Crystal	Symmetry	Functional	Remark	Static dielectric constant	experiment
PbO (plumbous oxide)	P4/nmm, No. 129	PBE+D3	-	17.1	static permittivity = 25.9 (tetragonal)
trirutile zinc tantalate	-	r²SCAN0	-	35.2	ZnTa2O6 (Pbcn): static permittivity = 38 (ceramic, microwave frequency)
BaGa$_{2}$Ge$_{2}$O$_{8}$	P2$_{1}$/c, No. 14	HSE06+D3	-	7.0	static permittivity = 7 (P21/a, ceramic, at ~13 GHz, 98% dense)
chalcocyanite (cupric sulfate)	-	r²SCAN, with HSE06's ε∞	-	7.2	static permittivity = 10.3 (298 K, at 60 MHz)
BaGa$_{2}$Si$_{2}$O$_{8}$	C2/c, No. 15	DFT-HSE06	-	8.0	BaGa2Si2O8 (phase not stated): static permittivity = 7.6 (ceramic, at microwave frequency)
w-aluminium nitride	-	RPBE	-	8.9	static permittivity = 9
β-silver orthomolybdate	-	PBE+D3	D3 may have made this false	11.0	static permittivity = 8.1 (polycrystal, microwave permittivity)
rocksalt strontium monoxide	Fm-3m, No. 225	revPBE+D3	-	18.9	static permittivity = 13.3 (273 K, dielectric measurement at 2 MHz)
zabuyelite (dilithium carbonate)	C2/c, No. 15	revPBE	-	5.8	static permittivity = 4.9 (monoclinic, at 166 kHz)
wurtzite cadmium(II) selenide	P6$_{3}$mc, No. 186	PBE0	-	9.3	static permittivity = 10.2 (hexagonal)
scheelite SrWO4	I41/a	r²SCAN+rVV10	-	8.7	static permittivity = 7.9 (ceramic, microwave frequency)
Sr(N$_{3}$)$_{2}$ (strontium diazide)	Fddd, No. 70	DFT-HSE06	-	6.6	static permittivity = 8.3
Bi2ZnB2O7	Pba2	r²SCAN+D3	-	19.2	static permittivity = 18.3 (orthorhombic, single crystal, 298 K, component eps33, constant stress)
zincblende cadmium(II) telluride	-	revPBE	-	12.9	static permittivity = 10.2 (zincblende, 300 K)
hexagonal yttrium indate	P6$_{3}$cm, No. 185	r²SCAN+D3	-	12.4	static permittivity = 10 (hexagonal, 298 K, impedance analysis)
LiGaO2	Pna21	r²SCAN+D4	-	6.5	static permittivity = 8.5 (for longitudinal-wave transducer element)